| compound | symmetry | system | theory | remark | result | measured |
|---|---|---|---|---|---|---|
| ordered In₀.₂₅Al₀.₇₅N(010) | Cm, #8 | 6.4 Å film | GGA-PBEsol | - | mean NN distance 1.863 Å; slab thickness between the outermost nuclei 5.120 Å; minimum distance between any two atoms 1.798 Å | - |
| ordered W₀.₅Mo₀.₅S₀.₅Se₁.₅ | Pmn2₁, #31 | two-dimensional crystal, 4 layers | PBE+D3(BJ) | - | cleavage energy Ecl 0.6 J m⁻² | - |
| w-boron nitride(11-20) | P6₃mc, #186 | 5.1 Å film | HSE06@PBE | - | electron affinity 2.0 eV | BN (cubic, F-43m): electron affinity -0.3 eV |
| MgCaF₄ | P4/mmm, #123 | - | GGA-PBEsol | - | total (electronic + ionic) dielectric constant 11 | - |
| wurtzite aluminum arsenide(10-10) | - | 13.9 Å film | GGA-PBE | doubtful: it includes the strain energy of another functional's geometry | specific surface energy 0.7 J m⁻² | - |
| Ge4S7Se | P3m1 | P substituting for S (site 2 of 7), 14.3% P | PBE+D3(BJ) | - | lattice constant a 3.403 Å; lattice parameter c 23.39 Å; average of the 3 shortest interatomic distances from the doping site 2.534 Å; change in average atomic volume -0.502 % | - |
| ordered Mg₀.₅Zn₀.₅SiO₃ | R3, #146 | neutral Mg-site vacancy, 40-atom cell | GGA-PBEsol | - | net spin magnetic moment per cell 2 μ_B; maximum atom-resolved spin moment 0.148 μ_B | - |
| ordered HfSe₁.₅Te₀.₅ | P3m1, #156 | Se-site As (site 2 of 3), 1 in 12 | PBE+D3(BJ) | - | energy of substitution 1.8 eV | - |
| In5P3Sb2 | Cm | - | HSE06 hybrid DFT | - | calculated electronic gap between occupied and empty levels 0.085 eV | - |
| Ti₄CN₃(010) | C2/m, #12 | 7.5 Å film | r2SCAN meta-GGA | doubtful | density of electronic states g(E) within roughly 0.2 eV on either side of the Fermi level 0.386 states/eV per atom | - |
| aluminium chloride | C2/m, #12 | two-dimensional crystal, 3 layers | DFT-LDA | - | calculated min. direct gap 4.973 eV | - |
| FeB-type NiY(001) | - | 11.0 Å film | GGA-PBE | - | work function Φ 3.1 eV | - |
| ordered CoSi₀.₅Ge₀.₅ | P2₁, #4 | - | r2SCAN0 | doubtful: the step to a band edge, which was taken from another method's bands, may not hold here | calculated bandgap 0.5 eV | - |
| BiNiPdSb(11-20) | P3m1, #156 | 6.2 Å film | GGA-PBE | - | mean NN distance 2.608 Å; slab thickness between the outermost nuclei 4.303 Å; minimum distance between any two atoms 2.509 Å | - |
| Au₅CuNi₆ | Pmm2, #25 | - | GGA-PBE | - | density of electronic states g(E) within roughly 0.4 eV on either side of the Fermi level 0.988 states/eV per atom; maximum atom-resolved spin moment 0.422 μ_B | - |
| C40 NbSi2 | P6222 | (0001) surface, 4.4 Å film | RPBE | - | calculated bandgap 0.0 eV | bulk NbSi2 (P6222): band gap 0 eV (a metal, no gap) |
| ordered YAl₂In₀.₅Ga₀.₅N₄ | C2/m, #12 | - | GGA-PBEsol | - | calculated bandgap 0.8 eV | - |
| hafnium diselenide | P6₃/mmc, #194 | - | PBE+D3(BJ) | doubtful | density of electronic states g(E) within roughly 0.2 eV on either side of the Fermi level 0.153 states/eV per atom | - |
| Mo₂W(110) | I4/mmm, #139 | 4.4 Å film | GGA-PBEsol | - | work function Φ 4.5 eV | - |
| C15b Cu₅Zr | - | neutral Zr-site vacancy, 24-atom cell | GGA-PBEsol | - | density of electronic states g(E) within roughly 0.4 eV on either side of the Fermi level 0.467 states/eV per atom | - |
| ordered Hf₀.₂₅Zr₀.₇₅O₂ | Amm2, #38 | neutral Zr-site vacancy (site 2 of 2), 24-atom cell, from the pure elements | GGA-PBEsol | - | ΔEf 16.5 eV | - |
| ZnPt₃S₆ | Cmmm, #65 | - | GGA-PBE | - | density of electronic states g(E) within roughly 0.4 eV on either side of the Fermi level 0.142 states/eV per atom | - |
| Fe | - | (110) film, about 10 Å thick | GGA-PBE | - | work function Φ 4.8 eV | - |
| PdTiSi₂ | Pmc2₁, #26 | - | WC | - | density of electronic states g(E) within roughly 0.2 eV on either side of the Fermi level 0.429 states/eV per atom | - |
| antimony sulfide | - | two-dimensional crystal | HSE06@PBE | - | electron affinity 3.9 eV | - |
| ordered Hg₀.₅Zn₀.₅Se₀.₅Te₀.₅(11-20) | P3m1, #156 | 6.5 Å film | SevenNet-l3i5 (machine-learned potential) | - | specific surface energy 0.1 J m⁻² | - |
| cobalt antimony sulfide | P2₁3, #198 | neutral Sb-site vacancy, 24-atom cell | r2SCAN meta-GGA | - | net spin magnetic moment per cell 3 μ_B; maximum atom-resolved spin moment 0.867 μ_B | - |
| WZrN₂(11-20) | P-6m2, #187 | 3.6 Å film | BLYP | - | calculated bandgap 0.0 eV | - |
| InSbSeTe₂ | Pm, #6 | - | GGA-PBE | - | volume per atom 32 Å³/atom | - |
| copper diselenide(001) | Pnnm, #58 | 9.5 Å film | r2SCAN meta-GGA | - | work function Φ 5.3 eV | - |
| ordered Sn₁.₅Ge₀.₅SiN₄ | Imm2, #44 | neutral Sn-site vacancy (6-fold site), 28-atom cell | DFT-LDA | doubtful: the moment doesn't fit the electron count, so bands are partly filled on this k-mesh | calculated electronic gap between occupied and empty levels 0.000 eV | - |
| NaPt3B | P6/mmm | Pd substituting for Pt, 1 in 18 | r2SCAN+D3(BJ)-ATM | - | density of electronic states g(E) within roughly 0.4 eV on either side of the Fermi level 0.271 states/eV per atom | - |